With hybrid DFT (HSE06), we obtain for Sr(BrO3)2 (P21, No. 4) a calculated bandgap energy of 5.32 eV. With hybrid DFT (HSE06), we obtain for PbCdSiSe4 (Fdd2) a calculated bandgap energy of 2.73 eV. Calculations on AgCu2Sc3Se6 (C2/m, No. 12) with DFT (r2SCAN) yield a calculated bandgap energy of 1.02 eV. Calculations on YOF (P21/m, No. 11) with evGW0 yield a calculated bandgap energy of 7.76 eV. Experiment gives YOF (R-3m) a band gap of 7.2 eV (powder). Calculations on Cd2InSbS2 (Imm2) with hybrid DFT (HSE06) yield a calculated bandgap energy of 0.86 eV. With hybrid DFT (HSE06), we obtain for high-temperature tetragonal NbO(PO4) a calculated bandgap energy of 4.99 eV. With DD-r2SCANH with spin-orbit coupling, we obtain for Ga4Si2As2TeSe3 (P3m1) a calculated bandgap energy of 1.17 eV. With r2SCAN+rVV10, we obtain for CsLaIn4I8 (P1, No. 1) a calculated bandgap energy of 2.23 eV. With hybrid DFT (HSE06), we obtain for NaMgScTeSe2 (R3m, No. 160) a calculated bandgap energy of 1.74 eV. Calculations on BiF3 (R-3c) with G0W0 with spin-orbit coupling yield a calculated bandgap energy of 3.83 eV. With DFT (r2SCAN), we obtain for TaO (Pm-3m, No. 221) a calculated bandgap energy of 0.00 eV. Calculations on UWO6 (P21/c) with r2SCAN+U yield a calculated bandgap energy of 2.62 eV. Calculations on MoSCl (F-43m, No. 216) with r2SCAN+rVV10 yield a calculated bandgap energy of 1.11 eV. With hybrid DFT (HSE06), we obtain for AlBPN (R3m, No. 160) a calculated bandgap energy of 1.55 eV. Calculations on V3SbO10 (P4/n) with hybrid DFT (HSE06) yield a calculated bandgap energy of 2.34 eV. With hybrid DFT (HSE06), we obtain for WMoS4 (Pmma) a calculated bandgap energy of 1.46 eV. In experiments on WMoS4 (alloy, P63/mmc), the band gap is 1.4 eV (photoluminescence at ambient conditions).